DFT results

Crystal & Symmetry & System & Method & Remark & Result & observed \\
\hline
ZrV2WN2 & P4mm & - & hybrid DFT (HSE06) & - & average DOS within approximately ±0.4 eV of the Fermi level 0.380 states/eV per atom & - \\
C$_{14}$H$_{16}$Cu$_{2}$N$_{8}$S$_{4}$ & P$\bar{1}$, no. 2 & at 1 GPa & r²SCAN+D3(BJ) & - & volume 10.1 Å³/atom & C14H16Cu2N8S4 (P-1) at ambient pressure: volume 11.05 Å³/atom (100 K, diffraction) \\
Nb6NiAu & Pm-3 & - & HISS+SOC & - & volume 16.8 Å³/atom & - \\
K2NaHfOF5 & I4mm & - & DD-PBE0 & - & calculated E$_{gap}$ 9.13 eV & - \\
AlIn$_{5}$YN$_{7}$ & R3m, no. 160 & +1% (0001) biaxial strain & DFT (PBEsol) & - & volume 12.4 Å³/atom & - \\
Sn$_{4}$WS$_{8}$Se$_{2}$ & P3m1, no. 156 & - & rev-vdW-DF2 & - & volume 22.5 Å³/atom & - \\
MnCsBr$_{3}$ & P6$_{3}$/mmc, no. 194 & +2% (0001) biaxial strain & PBEsol+U & not the ground state & volume 33.4 Å³/atom & unstrained MnCsBr3 (P63/mmc): volume 32.76 Å³/atom (diffraction) \\
FeV$_{15}$ & Cmmm, no. 65 & at 8 GPa & DFT (PBEsol) & - & volume 12.2 Å³/atom & - \\